Calculated properties

HSE06 predicts that Li2SnTeO6 (Pnn2, No. 34) has a calculated minimum direct band gap of 4.25 eV. As measured, it has a band gap of 4.0 eV.

HSE06 predicts that beta-gallium nitride has a calculated minimum direct band gap of 3.00 eV. In the lab, it shows a band gap of 3.23 eV (cubic, 300 K).